Simulation summary

RbLi2BrCl2 (space group Immm, No. 71), +1.6% [010] uniaxial strain; r2SCAN+rVV10 (remark: doubtful); direction-averaged hole mass mh (harmonic mean) 1.456 m₀
BNH2 (space group P43212, No. 96), at 1 GPa; non-SCC DFTB+LJ (tight binding) (remark: doubtful); direction-averaged hole mass mh (harmonic mean) 8.432 m₀
ordered TaW0.8Mo0.2 (space group P4/mmm, No. 123), +3% [110] uniaxial strain, lateral dimensions fixed; optB88-vdW; density of states N(E) averaged over approximately EF ± 0.2 eV 0.697 states/eV per atom
NiGaSe2 (space group P-4m2, No. 115), at 6 GPa; r²SCAN; computed VBM–CBM gap 0.00 eV
CrAl (space group Fd-3m, No. 227); evGW0@r2SCAN; computed minimum direct energy gap 1.159 eV
WIrCoCu (space group F-43m, No. 216); HSE06 (remark: doubtful: it includes the strain energy of another functional's geometry); ΔHf -0.01 eV per atom
Ti2CoCuAl4 (space group R-3m); SevenNet-l3i5 (machine-learned potential); ΔHf -0.27 eV per atom
IrAgCu2Al4 (space group P3m1, No. 156), +1.6% [0001] uniaxial strain; GGA-PBEsol; computed VBM–CBM gap 0.00 eV
Mg2Cd5STe6 (space group Cm, No. 8), +2% [010] uniaxial strain; r²SCAN; longest Cd–X distance (X = first-shell neighbor) 2.854 Å; strain averaged over the two transverse directions -0.691 %
TaMn2B (space group Cmcm, No. 63); MACE-MPA-0 (machine-learned potential); incompressibility 260 GPa
hexagonal La2O3 (space group P-3m1), -1% uniaxial strain along [11-20]; LAK; V/N 17.0 Å³/atom [experiment: unstrained La2O3 (Ia-3): volume = 18.62 Å³/atom (diffraction)]
hexagonal Pd2Ge; LDA; density of states N(E) averaged over approximately EF ± 0.2 eV 0.232 states/eV per atom
AgAlS2 (space group P3m1, No. 156); r2SCAN+rVV10; V/N 18.1 Å³/atom [experiment: volume = 18.14 Å³/atom (diffraction)]
Np3Se4 (space group I-43d); GGA-PBEsol; magnetization M 1.86 μ_B/atom
C4H10Cl2N6O4Zn (space group P21/c, No. 14), at 2 GPa; r²SCAN; V/N 9.5 Å³/atom [experiment: C4H10Cl2N6O4Zn (P21/c) at ambient pressure: volume = 10.23 Å³/atom (diffraction)]
Ni5Al2In (space group Cmmm, No. 65); GGA-PBEsol; V/N 12.2 Å³/atom